formula, space group, case, functional, remark, result, measured
In4Ga2SeS5, -, sheet, DFT (PBEsol), doubtful: it includes the strain energy of another functional's geometry, mixing enthalpy ΔH_mix with respect to In2GaSe3 and In2GaS3 in the same 2D structure 0.349 meV per atom, -
thortveitite-type Mg2As2O7, C2/m, "(110) surface, 10.2 Å film", r²SCAN+rVV10, -, ionisation energy 8.04 eV, -
monoclinic Mg5Cd, C2/m, -, PET-OMAD-S (machine-learned potential), without LO-TO splitting, ω_max(Γ) 255 1/cm, -
(010) monoclinic Cd3ZnTe4 surface, Cm, t_film = 6.8 Å, DFT (PBEsol), -, calculated electronic band gap 1.92 eV, -
CuPt-ordered InAlP2, R3m, "Ge_{P} (next to 3 Al and 1 In), 1/14 substitution", DFT (r2SCAN), -, calculated maximum gap around the Fermi energy 1.669 eV; calculated ε(lowest unoccupied) − ε(highest occupied) 0.000 eV, "Al0.5In0.5P (alloy, F-43m): smallest direct gap = 2.69 eV (film, 5 K)"
tetragonal Cs4Li2InGaCl12, I4/mmm, -, DFT (PBE), doubtful: it includes the strain energy of another functional's geometry, enthalpy of formation -1.61 eV per atom, -
1T-nickel ditelluride, -, "V_{Ni}×, 27-atom host supercell, Te-rich regime", DFT (LDA), -, defect formation energy 0.50 eV, -
Ag2BiO3, Pc, "Pd substituting for Ag (site 1 of 4), 1 in 8", r²SCAN+D3(BJ), -, energy of substitution -0.30 eV, -
HfZrS6, -, freestanding sheet, vdW-DF2, doubtful: it includes the strain energy of another functional's geometry, mixing enthalpy ΔH_mix with respect to ZrS3 and HfS3 in the same 2D structure -0.060 meV per atom, -
Hf2TiGeO8, P2, -, SevenNet-0 (machine-learned potential), -, atomic volume 12.8 Å³/atom, -
ThCd3, P63/mmc, -, DFT (r2SCAN), -, cell parameter a 6.824 Å; lattice parameter c 4.928 Å; density ρ 9.514 g/cm3; average nearest-neighbor distance 3.112 Å; shortest interatomic distance d_min 3.068 Å, -
trigonal TaWSe4, P-3m1, "As_{Se} (site 4 of 4), 1/24 substitution", PET-OMat-S (machine-learned potential), doubtful: it includes the strain energy of another functional's geometry, energy of substitution 1.63 eV, -
HfS2, P63/mmc, "sheet, 4 layers", DFT (PBEsol), -, E_vac − E_CBM 6.22 eV, -
AuCuSb, Pmm2, "(010) surface, 10.5 Å film", DFT (LDA), -, work function 4.76 eV, -
Zn2SnSiO6, Cm, -, DFT (PBE), -, enthalpy of formation -1.69 eV per atom, -
monoclinic ZrNb2CN2, C2/m, -, DFT (r2SCAN), -, cell parameter a 5.533 Å; cell parameter along the b axis 9.500 Å; lattice parameter c 3.202 Å; density ρ 7.669 g/cm3; average nearest-neighbor distance 2.212 Å; average bond length from Zr to its 6 closest atoms 2.271 Å, -